DFT results

Crystal	Space group	Case	Functional	Remark	Calculated energy gap [eV]	measured
ordered Ta0.5Nb0.5WS4	Pmm2	under biaxial strain of +4.5% in the (010) plane	r²SCAN+rVV10	-	0.0	-
CaF2	Fm-3m	+2.4% biaxial strain in the (001) plane, other dimensions held	HSE06@PBE	-	9.1	unstrained CaF2 (Fm-3m): band gap = 11.8 eV (indirect)
SnPbSeTe	Pmn21	at 6 GPa	GW (G₀W₀@PBE)	doubtful: the gap is so narrow that the bands may be crossed or inverted	0.1	-
Ge2SbScTe5	P3m1	-	r2SCAN meta-GGA	-	0.3	-
GdOBr	P4/nmm	-3% (001) biaxial strain, out-of-plane dimension fixed	HSE06 hybrid DFT	-	5.5	-
PtNi3AuZn3	P-4m2	+0.8% biaxial strain in the (100) plane	DFT-LDA	-	0.0	-
ordered Hf0.5Zr0.5SiO4	I-4m2	+4.5% (001) biaxial strain, out-of-plane dimension fixed	SCAN	-	4.9	-
Zr3Si5C8	P-4	under biaxial strain of +0.5% in the (100) plane	MS2	-	0.6	-
alpha-CsSnBr3	-	-	GW (G₀W₀@PBEsol)	-	1.1	-
NbP	P63/mmc	-	LAK	-	0.0	NbP (non-centrosymmetric tetragonal, I41md): band gap = 0 eV (metallic, no gap)
Fe3CoPt3Ni5	Pmm2	-	RPBE	-	0.0	-
3R-WS2	-	under biaxial strain of -2.4% in the (0001) plane	PBE+D3(BJ)	-	1.0	unstrained WS2 (3R, R3m): optical gap = 2.07 eV
Ba2GdSbO6	Fm-3m	-	DFT (PBEsol)	-	3.4	band gap = 4.46 eV (UV-Vis reflectance)
CdSnBr4	C2/m	in the CdSnCl4 lattice	HSE06@PBE	-	2.8	-
thortveitite-type Mg2As2O7	-	-	DFT (PBE)	-	3.1	-
TiSi	P63/mmc	-	r2SCAN meta-GGA	-	0.0	TiSi (Pnma): band gap = 0 eV (metallic, no gap)
VTa5C6	P-3m1	-	DFT (PBEsol)	-	0.0	-
Hf2Zr2C3N	R-3m	-3.6% biaxial strain in the (0001) plane	DFT (PBE)	-	0.0	-
InGaSeTe	Cm	-0.75% biaxial strain in the (100) plane	HSE06@PBE	-	0.8	-
Zn3SSe2	P3m1	+0.5% uniaxial strain parallel to [1-100]	GW (G₀W₀@PBE)	-	2.4	-
Nb	-	pressurized to 15 GPa	DFT (PBEsol)	-	0.0	Nb (Im-3m) at ambient pressure: band gap = 0 eV (a metal, no gap)
ZrSSe	C2/m	+1.5% uniaxial strain parallel to [010]	GLLB-SC	-	1.2	ZrSSe (P-3m1): band gap = 1.46 eV (single crystal, n-type, approximate)
ordered Ba0.5Sr0.5HfO3	P4/mmm	-	DFT (PBE)	-	3.7	-
BaFe2Te3	Cmcm	-	DFT (PBEsol)	-	0.0	-